Computed values

Co2 Ga1 Sc3 [#123]; HSE (remark: doubtful; without LO-TO splitting); maximum zone-center phonon frequency (no LO-TO splitting): 264 cm⁻¹
Ge1 Te1 [#36], on the lattice of SiTe; rVV10 (remark: without LO-TO splitting); maximum zone-center phonon frequency (no LO-TO splitting): 267 cm⁻¹ [expt.: unstrained Ge1 Te1 (R3m): highest zone-centre phonon = 123 cm⁻¹ (Raman)]
Pt2B [P63/mmc], +2.25% biaxial strain in the (0001) plane; PET-OMat-S (machine-learned potential) (remark: without LO-TO splitting); maximum zone-center phonon frequency (no LO-TO splitting): 424 cm⁻¹
Gd2 N1 [#166]; r²SCAN (remark: without LO-TO splitting); maximum zone-center phonon frequency (no LO-TO splitting): 363 cm⁻¹